DFT results

kyawthuite (BiSbO4)
functional: PBE0
volume: 13.2 Å³/atom
lab value: volume 12.86 Å³/atom (293 K, diffraction)

Cd4P2I3 in Pbca
functional: revPBE
volume: 31.6 Å³/atom
lab value: volume 28.83 Å³/atom (diffraction)

YNiSi3 in Cmmm
functional: LAK
volume: 16.5 Å³/atom
lab value: YNiSi3 (Amm2): volume 16.59 Å³/atom (diffraction)

A15 V3Ir
functional: RPBE
volume: 13.9 Å³/atom
lab value: volume 13.70 Å³/atom (diffraction)

Sr2ZnSn2OS6 in P-421m
functional: optB88-vdW
volume: 25.0 Å³/atom

perovskite PrScO3
functional: r²SCAN+D4
volume: 13.1 Å³/atom
lab value: volume 13.01 Å³/atom (298 K, diffraction)

PbTaSe2 in P-6m2
functional: optB88-vdW
volume: 24.9 Å³/atom
lab value: volume 23.96 Å³/atom (diffraction)

Fe2P-type Pt2Ge in P-62m
functional: PBE0
volume: 15.3 Å³/atom

W5B21 in P63/m
functional: DFT-PBEsol
volume: 8.4 Å³/atom

BaMgF4 in Cmc21
functional: DFT-PBE
volume: 15.2 Å³/atom
lab value: volume 14.44 Å³/atom (100 K, diffraction)

IrO2 in P42/mnm
functional: r²SCAN+rVV10
volume: 10.5 Å³/atom
lab value: volume 10.68 Å³/atom (diffraction)

scheelite-type KIO4
functional: DFT-PBEsol
volume: 17.2 Å³/atom
lab value: volume 17.49 Å³/atom (diffraction)

LuSi in Cmcm
functional: HSE06+D3
volume: 19.2 Å³/atom

EuCdGeSe4 in Ama2
functional: DFT-PBEsol
volume: 26.0 Å³/atom

beta-MgMoO4
functional: vdW-DF-cx
volume: 13.6 Å³/atom
lab value: volume 13.23 Å³/atom (293 K, diffraction)

Rb3Ta2AsS11 in Cc
functional: BLYP
remark: it relaxed far from the starting structure
volume: 31.6 Å³/atom
lab value: volume 25.67 Å³/atom (100 K, diffraction)

TiCl4 in P21/c
functional: PET-MAD (a learned potential that was trained on r²SCAN), at its own relaxed structure and not DFT's
volume: 31.7 Å³/atom
lab value: volume 29.62 Å³/atom (150 K, diffraction)

orthorhombic LiInS2
functional: DFT-PBEsol
volume: 22.5 Å³/atom
lab value: volume 22.43 Å³/atom (diffraction)

Li2Pd3B in P4332
functional: DFT-PBE
volume: 13.2 Å³/atom
lab value: volume 12.83 Å³/atom (diffraction)

CuHg(SeO3)2 in P21/c
functional: DFT-PBEsol
volume: 14.7 Å³/atom
lab value: volume 14.51 Å³/atom (293 K, diffraction)

K2Mn(SO4)2·2H2O in P-1
functional: DFT-PBEsol
volume: 11.8 Å³/atom
lab value: volume 11.94 Å³/atom (diffraction)

Tl3VS4 in I-43m
functional: DFT (LDA)
volume: 24.5 Å³/atom
lab value: volume 26.41 Å³/atom (diffraction)

CsAg5Te3 in P42/mnm
functional: r²SCAN0
volume: 28.2 Å³/atom
lab value: volume 27.51 Å³/atom (diffraction)

Cs2Ag2TiS4 in P42/mcm
functional: optB86b-vdW
volume: 27.1 Å³/atom
lab value: volume 27.35 Å³/atom (153 K, diffraction)

MoBr3 in Pmmn
functional: MACE-MPA-0 (a learned potential that was trained on PBE), at its own relaxed structure and not DFT's
remark: in space group P6_3/mcm
volume: 32.2 Å³/atom
lab value: volume 28.70 Å³/atom (298 K, diffraction)

chalcopyrite CuAlTe2
functional: vdW-DF3-opt2
volume: 27.5 Å³/atom

TmAu2 in I4/mmm
functional: DFT-HSE06
volume: 20.1 Å³/atom
lab value: volume 19.69 Å³/atom (diffraction)

LiSrBO3 in P21/c
functional: PBE0
volume: 11.8 Å³/atom
lab value: volume 11.64 Å³/atom (diffraction)

PrB6 in Pm-3m
functional: SCAN
volume: 10.1 Å³/atom
lab value: volume 10.00 Å³/atom (diffraction)

Ni3Ti-type HfPd3
functional: DFT-PBE
volume: 16.2 Å³/atom
lab value: volume 15.57 Å³/atom (diffraction)

α-MnS
functional: vdW-DF-cx
volume: 15.8 Å³/atom
lab value: volume 17.82 Å³/atom (diffraction)

C15 LuFe2
functional: DFT-r2SCAN
volume: 15.7 Å³/atom